DFT results

We ran G0W0@r²SCAN, before the exciton on inverse perovskite LiBaH3 and found that its calculated band gap by G0W0, before the exciton is 4.26 eV.
When Y2C6Sb (P-3m1) is calculated with r²SCAN+rVV10, the density is 4.85 g/cm³, the energy above competing phases is 81 meV/atom, the cohesive energy is 6.79 eV/atom and the states at Fermi level is 0.20 per eV per atom.
When KCuZrS3 (Cmcm) is calculated with r2SCAN, the calculated band gap is 0.9 eV. As measured, KCuZrS3 (Cmcm) has an optical gap of 1.4 eV (at an unstated temperature, by diffuse reflectance, on a powder).
We ran r2SCAN on Mo2Mn4GaAl (R-3m) and found that its largest atomic moment is 3.41 μB, its magnetisation is 1.09 T, its size of the spin polarisation at Fermi level is 26 % and its lead of parallel spins over the best other order is 50 meV per magnetic atom.
We ran r²SCAN+U on Li2FeO3 (R3) and found that its largest atomic moment is 3.93 μB, its magnetisation is 0.00 T and its lead of parallel spins over the best other order is -3 meV per magnetic atom.
We ran PBE on Mn3TiO6 (R3) and found that its magnetic moment is 0.0 μB/atom.
When TaMnCo2As2 (P21/m) is calculated with PBE, the largest atomic moment is 3.03 μB, the magnetisation is 0.00 T, the size of the spin polarisation at Fermi level is 0.0 % and the lead of parallel spins over the best other order is -24 meV per magnetic atom.
When ThOs2Be2 (I4/mmm) is calculated with PBEsol, the density is 13.49 g/cm³ and the states at Fermi level is 0.54 per eV per atom.
We ran HSE06 on NaAl(CO3)2 (R-3) and found that its volume is 10 Å³/atom.
When Zn3As2 (R3m) is calculated with r2SCAN, the magnetic moment is 0.0 μB/atom.
We ran r²SCAN+rVV10 on Sc2HfC2Cl2 (R-3m) and found that its density is 5.32 g/cm³, its cohesive energy is 6.38 eV/atom and its states at Fermi level is 0.101 per eV per atom.
We ran r2SCAN on La2GaAlO6 (C2/m) and found that its magnetic moment is 0.0 μB/atom.